Simulation summary

crystal  space group  case  experiment  theory  remark  result
Zn2PBr  I-42d  -  -  PBEsol  -  calculated largest gap near EF 1.722 eV; calculated E_LUMO − E_HOMO 1.722 eV
Ga2AlP3  Cm, monoclinic  neutral vacancy on the gallium sublattice (site 4 of 4), 36-site supercell  -  DD-r²SCANH  doubtful: the moment doesn't fit the electron count, so bands are partly filled on this k-mesh  calculated largest gap near EF 1.286 eV; calculated E_LUMO − E_HOMO 0.000 eV; total spin magnetic moment of the cell 1.5 Bohr magnetons; largest local magnetic moment (spin contribution) 0.308 Bohr magnetons
ordered Ga0.5Al0.5Sb  Pmm2, orthorhombic  neutral vacancy on the aluminum sublattice (site 1 of 3), 24-site supercell  -  HSE06  -  calculated largest gap near EF 0.747 eV; calculated E_LUMO − E_HOMO 0.000 eV
Cd2GeAs4  Pnma, orthorhombic  lead substituting for cadmium, sublattice concentration 1/8  -  HSE06  -  calculated largest gap near EF 0.383 eV; calculated E_LUMO − E_HOMO 0.383 eV
MgGeAs2  I-42d  Ag substituting for Ge, 1 in 8  -  PBEsol  -  calculated largest gap near EF 0.476 eV; calculated E_LUMO − E_HOMO 0.000 eV
tetragonal BaTiO3  -  strontium substituting for barium, Sr doping level: 25%  BaTiO3 (P4mm): band gap 3.3 eV (n-type)  optB88-vdW  -  calculated largest gap near EF 1.905 eV; calculated E_LUMO − E_HOMO 1.905 eV
ordered AlTeCl0.5Br0.5  Cm, monoclinic  -  -  M05  -  calculated largest gap near EF 3.700 eV; calculated E_LUMO − E_HOMO 3.700 eV
SrBi2S4  Cmcm, orthorhombic  arsenic substituting for sulfur (next to 4 Bi), As doping level: 4.17%  -  HSE06  -  calculated largest gap near EF 0.890 eV; calculated E_LUMO − E_HOMO 0.890 eV; total spin magnetic moment of the cell 1 Bohr magnetons; largest local magnetic moment (spin contribution) 0.600 Bohr magnetons
Ga2Al3N5  C2/m  O substituting for N (site 2 of 3), 1 in 20  Ga2Al3N5 (alloy, P63mc): band gap 5.0 eV (film, 10 K, band-edge photoluminescence peak)  MGGAC  -  calculated largest gap near EF 3.567 eV; calculated E_LUMO − E_HOMO 0.000 eV
reidite (ZrSiO4)  -  germanium substituting for silicon, sublattice concentration 1/8  undoped ZrSiO4 (phase not stated): band gap 6.5 eV (approximate)  ωB97X  -  calculated largest gap near EF 11.42 eV; calculated E_LUMO − E_HOMO 11.42 eV
Li2FeBr4  Cmmm, orthorhombic  copper substituting for iron, sublattice concentration 1/4  -  r²SCAN0  -  calculated largest gap near EF 2.713 eV; calculated E_LUMO − E_HOMO 2.295 eV; total spin magnetic moment of the cell 13 Bohr magnetons; largest local magnetic moment (spin contribution) 3.726 Bohr magnetons
NaTl2MnCl6  I4/m  Cd substituting for Na, 1 in 5  -  HSE06  -  calculated largest gap near EF 1.933 eV; calculated E_LUMO − E_HOMO 0.000 eV; total spin magnetic moment of the cell 21 Bohr magnetons; largest local magnetic moment (spin contribution) 4.070 Bohr magnetons
KMgAgSe2  Cmme, orthorhombic  neutral silver on the magnesium site, 30-site supercell  -  PBEsol  -  calculated largest gap near EF 1.680 eV; calculated E_LUMO − E_HOMO 0.000 eV
Sn2Ge5Se2Te5  Cm, monoclinic  antimony substituting for selenium (next to 6 Ge), sublattice concentration 1/6  -  TM  -  calculated largest gap near EF 0.322 eV; calculated E_LUMO − E_HOMO 0.000 eV
AsNbO4  Pc, monoclinic  -  -  r²SCAN+D3(BJ)-ATM  -  calculated largest gap near EF 2.347 eV; calculated E_LUMO − E_HOMO 2.347 eV
ZnAs2  P21/c, monoclinic  gold substituting for zinc (site 1 of 2), sublattice concentration 1/16  undoped ZnAs2 (P21/c): band gap 0.92 eV  HSE06  -  calculated largest gap near EF 0.488 eV; calculated E_LUMO − E_HOMO 0.000 eV